Computed values

We ran r²SCAN on Cu3 Ge2 Si1 Ti3 in P-62m, hexagonal and found that its volume is 14 Å³ per atom.
When ZnSiPSb in Cc (-1.5% biaxial strain in the (001) plane) is calculated with PBEsol+D3(BJ), the volume is 22 Å³ per atom.
When MoPAs in Cmc21 is calculated with LDA, the volume is 15 Å³ per atom.
We ran r2SCAN+rVV10 on Cr1 F6 In1 Sn1 in P3, trigonal (remark: doubtful) and found that its volume is 15 Å³ per atom.
When As2 In3 in R-3m, rhombohedral is calculated with HSE12s, the volume is 24 Å³ per atom.
We ran HSE on RuIn2 in P4/mmm and found that its volume is 21 Å³ per atom.
When C3 In1 N1 Si3 in Pm, monoclinic is calculated with r²SCAN, the volume is 11 Å³ per atom.
We ran HSE on As2 Co1 La1 Ni1 in I-4m2, tetragonal (-1% uniaxial strain along [001]) (remark: doubtful) and found that its volume is 18 Å³ per atom.
We ran SevenNet-l3i5 (machine-learned potential) on Co1 Ge2 Hf1 Si2 in R3m, rhombohedral and found that its volume is 17 Å³ per atom.
When Ba1 Cd1 In3 in I-4m2, tetragonal (+2% uniaxial strain along [100]) is calculated with r²SCAN, the volume is 30 Å³ per atom.
We ran GGA-PBEsol on BaSr2CaSe4 in P2/m and found that its volume is 30 Å³ per atom.
When Mg4 Pb1 Se1 Te4 in I4/mmm, tetragonal is calculated with GGA-PBEsol, the volume is 26 Å³ per atom.
When Ga2 Pt2 Sc1 Sr1 in P-3m1, trigonal is calculated with r²SCAN, the volume is 21 Å³ per atom.
When AgCuAl4 in P4/mcc is calculated with vdW-DF-cx, the volume is 16 Å³ per atom.
We ran LDA on Au1 Cl2 Cu1 S4 in C2, monoclinic and found that its volume is 21 Å³ per atom.
When zinc-blende ZnSe in F-43m is calculated with PET-OMat-S (machine-learned potential), the volume is 24 Å³ per atom. As measured, it has a volume of 22.55 Å³/atom (diffraction).
When Ga1 In1 S2 in P3m1, trigonal is calculated with HSE06+D3(BJ), the volume is 23 Å³ per atom.
We ran r2SCAN+rVV10 on S2 Se2 Sn1 Ti1 in P3m1, trigonal and found that its volume is 23 Å³ per atom.
When Ba1 Cd3 O4 in Cmmm, orthorhombic is calculated with GGA-PBEsol, the volume is 18 Å³ per atom.
When Hg1 Na2 S4 Si1 in I-42m, tetragonal (-1.5% uniaxial strain along [110]) is calculated with PET-OMAD-S (machine-learned potential), the volume is 24 Å³ per atom.
We ran HSE on Cr4 Ru1 in I4/m, tetragonal and found that its volume is 12 Å³ per atom.
We ran PET-MAD-S 1.6 (machine-learned potential) on Al5 As1 Sb4 in R3m, rhombohedral and found that its volume is 28 Å³ per atom.
When beryllium monoxide (BeO) in F-43m, cubic (-1% biaxial strain in the (110) plane) is calculated with Tersoff (force field), the volume is 7 Å³ per atom. Experimentally, unstrained BeO (P63mc) has a volume of 6.90 Å³/atom (diffraction).
We ran optB88-vdW on Rb3LaF6 in C2/m and found that its volume is 23 Å³ per atom.
We ran PET-OMat-S (machine-learned potential) on Ca2 Co1 Rh3 in R-3m, rhombohedral and found that its volume is 17 Å³ per atom.
We ran r²SCAN on GaB2As3 in Imm2 and found that its volume is 16 Å³ per atom.
When Mg2 S3 Te2 Zn3 in R3m, rhombohedral is calculated with r²SCAN, the volume is 24 Å³ per atom.
When C1 Hf2 N3 Ti2 in Pmmm, orthorhombic is calculated with GGA-PBEsol, the volume is 11 Å³ per atom.
We ran rev-vdW-DF2 on Au2 Ga2 Mg1 Sr1 in P-3m1, trigonal and found that its volume is 21 Å³ per atom.
We ran r²SCAN on elemental silicon-III and found that its volume is 18 Å³ per atom. Measurements on Si (Ia-3) find a volume of 18.26 Å³/atom (diffraction).
We ran LDA on Ca2 Se3 Sr1 in P-3m1, trigonal and found that its volume is 26 Å³ per atom.
When pentacopper silicide (Cu5Si) in Cmmm, orthorhombic is calculated with r2SCAN+D3(BJ)-ATM, the volume is 11 Å³ per atom.